InSb2Se4Br in #12 by LAK -> heat of formation -0.47 eV per atom
C15 NdPt2 by r2SCAN+rVV10, corrected for spin-orbit coupling -> heat of formation -1.11 eV per atom; vs lab value: formation enthalpy -293.8 kJ/mol (powder, direct synthesis calorimetry)
rock-salt YbSe in Fm-3m by HSE06+D3 -> isotropic shear modulus 42.1 GPa, E_iso 101 GPa, effective isotropic Poisson ratio 0.199, c11 150 GPa, c12 9.0 GPa, c13 9.0 GPa
YB6 in Pm-3m by PBE+D3 -> a-axis length 4.067 Å; vs lab value: a = 4.08 Å (CaB6 type)